Calculated properties

At the DFT (PBEsol) level, TaNbC₂ in P6̄m2, No. 187 shows an E_form of -0.23 eV atom⁻¹.
At the DFT (PBEsol) level, CuGaSSe in P3m1, No. 156 (-0.75% uniaxial strain along [0001]) shows an average volume per atom of 20.2 Å³/atom.
According to DFT (PBEsol), CaMnBi₂ in I4̄m2, No. 119 (+4.5% uniaxial strain along [100]) (remark: doubtful) has a density of electronic states g(E) within roughly 0.2 eV on either side of the Fermi level of 0.287 states/eV per atom.
At the DFT (PBEsol) level, SbFeO₂F₂ in C2/c, No. 15 (+2% biaxial strain in the (100) plane) shows a magnetic moment per atom of 0.00 μB per atom.
According to r2SCAN meta-GGA, Al4SbAs3 in P-43m (-0.75% biaxial strain in the (001) plane) (remark: without LO-TO splitting) has a top zone-centre optical mode of 396 cm⁻¹.
At the PBE+D3(BJ) level, Sn₃S₅Se in P3m1, No. 156 (-3% uniaxial strain along [0001]) shows a unit-cell parameter a of 3.705 Å, a c of 16.95 Å, a calculated density of 4.907 g/cm3, a ⟨d_NN⟩ of 2.599 Å, a d_min(Se–first shell) of 2.683 Å and a longest center-to-vertex distance in the Se coordination polyhedron of 2.683 Å.
According to r²SCAN+rVV10, HfZrS₃Se in P3m1, No. 156 has a calculated energy gap of 0.84 eV.
According to DFT (PBE), Na3Hg2 in P4/mbm has an average volume per atom of 29.4 Å³/atom. In experiments on Na3Hg2 (P42/mnm), the volume is 28.31 Å³/atom (diffraction).
According to WC, Pb₂Zn₂S₃Se in P3m1, No. 156 has a hole conductivity effective mass (directional harmonic mean) of 0.512 m0.
According to LAK, RuGe in F-43m has an average volume per atom of 21.5 Å³/atom.
According to rVV10, AlB₂N₃ in Fmm2, No. 42 (at 3 GPa) (remark: without LO-TO splitting) has a top zone-centre optical mode of 1192 cm⁻¹.
According to DFT (PBEsol), InB2N2As in Cm has an average volume per atom of 16.1 Å³/atom.
According to DFT (PBEsol), Fe8PtNi3 in P-3m1 (-1.5% uniaxial strain along [0001]) has a unit-cell parameter a of 2.555 Å, a c of 24.45 Å, a calculated density of 9.828 g/cm3, a ⟨d_NN⟩ of 2.478 Å, a d_min(Fe–first shell) of 2.456 Å and a longest center-to-vertex distance in the Fe coordination polyhedron of 2.652 Å.
At the PW91 level, InGa2AlO6 in Cm (at 6 GPa) (remark: doubtful) shows a hole conductivity effective mass (directional harmonic mean) of 1.619 m0.
According to DFT (PBE), V₆Ag₆Zn in R3̄m, No. 166 has a unit-cell parameter a of 5.295 Å and a c of 27.07 Å.
At the WC level, CuS in F4̄3m, No. 216 shows a density of electronic states g(E) within roughly 0.2 eV on either side of the Fermi level of 0.787 states/eV per atom and a mean Fermi velocity ⟨v_F⟩ of 5.091 10⁵ m/s.
At the HSE06 hybrid DFT level, a 2D sheet of MnFeTe₂ shows a maximum local spin moment of 3.795 μ_B.
At the MACE-MPA-0 (machine-learned potential) level, Hg₆S₅Se in P3m1, No. 156 shows a Voigt–Reuss–Hill shear modulus of 14.38 GPa, a VRH Young's modulus of 39.08 GPa, a stiffness matrix element C11 of 66.23 GPa, a stiffness matrix element C12 of 39.90 GPa, a stiffness matrix element C13 of 31.13 GPa and a stiffness matrix element C33 of 79.45 GPa.
According to MACE-MPA-0 (machine-learned potential), HfZr2TiSe8 in R3m (at 4 GPa) has an average volume per atom of 20.6 Å³/atom.
According to DFT (PBEsol), RuWO₅ in I4mm, No. 107 (on the lattice of SnWO5) has a magnetic moment per atom of 0.46 μB per atom.
According to DFT (PBE), CsRbLi₄Cl₆ in C2/m, No. 12 (-1% biaxial strain in the (001) plane) has an average volume per atom of 24.1 Å³/atom.
At the PBE+SOC level, MnAl in Pm3̄m, No. 221 shows a magnetic moment per atom of 0.92 μB per atom.
At the DFT (PBE) level, Cs₂SnBrClI₄ in I4mm, No. 107 shows a conduction-band effective mass of 0.38 m0.
According to CHGNet 0.3.0 (machine-learned potential), Ge3SiO8 in P2 (+3% uniaxial strain along [100]) has an E(ε) − E(0) of 5.935 meV per atom and a longitudinal stress in uniaxial tension (+) or compression (−) of 6.978 GPa.